DFT results

Calculations on Mg<sub>2</sub>Cd<sub>2</sub>SeTe<sub>3</sub> (Amm2) with PET-MAD-S 1.6 (machine-learned potential) yield a shear modulus (VRH average) of 12.96 GPa and a Young's modulus (Voigt–Reuss–Hill average) of 34.99 GPa.

Calculations on B4 MgO with DFT (PBEsol) yield a shear modulus (VRH average) of 41.07 GPa, a Young's modulus (Voigt–Reuss–Hill average) of 110.0 GPa, an elastic tensor component C<sub>11</sub> of 195.3 GPa, an elastic tensor component C<sub>12</sub> of 104.2 GPa and an elastic tensor component C<sub>13</sub> of 99.88 GPa. In experiments on MgO (Fm-3m), the Young's modulus is 310 GPa (ceramic, 298 K). In experiments on MgO (cubic, Fm-3m), the shear modulus is 128 GPa (polycrystal, 293 K).

With vdW-DF-cx, we obtain for 4H-SiC (initial space group P63mc, form 1) a shear modulus (VRH average) of 188.0 GPa, a Young's modulus (Voigt–Reuss–Hill average) of 438.3 GPa, a total energy with respect to the P-6m2 structure of -602.3 meV per atom, a Poisson's ratio (Voigt–Reuss–Hill average) of 0.166 and a Vickers hardness (empirical model) of 28.39 GPa. Experimentally, it has a Young's modulus of 480 GPa (4H, single crystal, 298 K, p-type layer, doubly-clamped beams, resonant beam frequency), a Poisson's ratio of 0.14 (4H) and a Knoop hardness of 23.98 GPa (4-layer polytype, ceramic, 300 g load, mixed 4H/6H, powder with 1.69 wt% O). Experimentally, SiC (phase not stated) has a shear modulus of 168 GPa (298 K).

Calculations on Mn3Co2O5 (R-3m) with CHGNet 0.3.0 (machine-learned potential) yield a shear modulus (VRH average) of 31.35 GPa, a Young's modulus (Voigt–Reuss–Hill average) of 86.41 GPa, an elastic tensor component C<sub>11</sub> of 165.0 GPa, an elastic tensor component C<sub>12</sub> of 99.82 GPa, an elastic tensor component C<sub>13</sub> of 93.07 GPa and an elastic tensor component C<sub>33</sub> of 163.5 GPa.

With DFT (PBEsol), we obtain for Cs<sub>5</sub>Sr<sub>2</sub>Bi<sub>3</sub> (I4/mmm) a shear modulus (VRH average) of 7.59 GPa, a Young's modulus (Voigt–Reuss–Hill average) of 19.06 GPa, an elastic tensor component C<sub>11</sub> of 23.99 GPa, an elastic tensor component C<sub>12</sub> of 9.18 GPa, an elastic tensor component C<sub>13</sub> of 7.65 GPa and an elastic tensor component C<sub>33</sub> of 20.59 GPa.

With DFT (PBE), we obtain for YScInN<sub>3</sub> (P3m1) a shear modulus (VRH average) of 95.92 GPa, a Young's modulus (Voigt–Reuss–Hill average) of 242.2 GPa, an elastic tensor component C<sub>11</sub> of 328.2 GPa, an elastic tensor component C<sub>12</sub> of 102.7 GPa and an elastic tensor component C<sub>13</sub> of 85.07 GPa.

Calculations on NbMoRu<sub>6</sub> (P-6m2) with MACE-MPA-0 (machine-learned potential) yield a shear modulus (VRH average) of 127.8 GPa, a Young's modulus (Voigt–Reuss–Hill average) of 334.0 GPa, an elastic tensor component C<sub>11</sub> of 455.0 GPa, an elastic tensor component C<sub>12</sub> of 193.9 GPa, an elastic tensor component C<sub>13</sub> of 194.1 GPa and an elastic tensor component C<sub>33</sub> of 529.8 GPa.

With revTPSS, we obtain for zinc-blende CuCl (F-43m) a shear modulus (VRH average) of 5.31 GPa, a Young's modulus (Voigt–Reuss–Hill average) of 15.43 GPa, an elastic tensor component C<sub>11</sub> of 60.39 GPa, an elastic tensor component C<sub>12</sub> of 53.83 GPa and an elastic tensor component C<sub>44</sub> of 7.32 GPa. When it is measured, the shear modulus is 8.78 GPa (zincblende, Hill average from single-crystal stiffnesses, ultrasonic pulse), the Young's modulus is 24.8 GPa, the C11 is 45.4 GPa (single crystal, 300 K), the C12 is 36.3 GPa (sphalerite) and the C44 is 14.5 GPa (cubic).

With MACE-MPA-0 (machine-learned potential), we obtain for V<sub>3</sub>Mn<sub>3</sub>Sn<sub>2</sub> (Pm) a shear modulus (VRH average) of 49.95 GPa and a Young's modulus (Voigt–Reuss–Hill average) of 127.9 GPa.

Calculations on Mg2SSe (P3m1) with DFT (PBE) yield a shear modulus (VRH average) of 17.62 GPa, a Young's modulus (Voigt–Reuss–Hill average) of 47.31 GPa, an elastic tensor component C<sub>11</sub> of 75.92 GPa, an elastic tensor component C<sub>12</sub> of 41.27 GPa and an elastic tensor component C<sub>13</sub> of 35.19 GPa.

Calculations on Zn<sub>4</sub>HfSiO<sub>8</sub> (I-4) with SevenNet-l3i5+D3(BJ) (machine-learned potential) yield a shear modulus (VRH average) of 28.57 GPa, a Young's modulus (Voigt–Reuss–Hill average) of 79.13 GPa, an elastic tensor component C<sub>11</sub> of 131.9 GPa, an elastic tensor component C<sub>12</sub> of 105.4 GPa, an elastic tensor component C<sub>13</sub> of 101.9 GPa and an elastic tensor component C<sub>33</sub> of 150.7 GPa.

With r2SCAN meta-GGA, we obtain for ZnWO<sub>3</sub> (C2/m) a shear modulus (VRH average) of 49.09 GPa, a Young's modulus (Voigt–Reuss–Hill average) of 134.5 GPa, a Poisson's ratio (Voigt–Reuss–Hill average) of 0.370, a longitudinal sound velocity v<sub>l</sub> (polycrystalline) of 5.222 km s⁻¹, a transverse wave speed c<sub>T</sub> in a polycrystalline solid of 2.369 km s⁻¹ and an elastic Debye temperature θ<sub>D</sub> of 354.5 K.